hexagonal LaSc2Cu6 [P6/mmm]; r2SCAN meta-GGA; absorption of a small sphere in water (400 to 700 nm): 24 μm²/μm³; absorption of a small sphere in water (700 to 1350 nm): 3.9 μm²/μm³
orthorhombic potassium strontium phosphate (KSrPO4) [Pnma]; r2SCAN meta-GGA; shear modulus: 33.4 GPa; Young's modulus: 86.3 GPa; Poisson ratio: 0.29; density: 3.75 g/cm³; hydrostatic bulk modulus: 69.6 GPa; universal anisotropy index: 0.80; vs expt.: bulk modulus = 60 GPa (orthorhombic, high-pressure powder XRD)
monoclinic Ra2AmF8 [C2/m]; r2SCAN meta-GGA; electron mass (along b): 33 m_e
orthorhombic TlAgPuTe3 [Cmcm]; r2SCAN+rVV10; field gradient Vzz (Tl): -3.02 ×10²¹ V/m²; field gradient's asymmetry (Tl): 0.57; field gradient Vzz (Ag): -2.34 ×10²¹ V/m²; field gradient's asymmetry (Ag): 0.48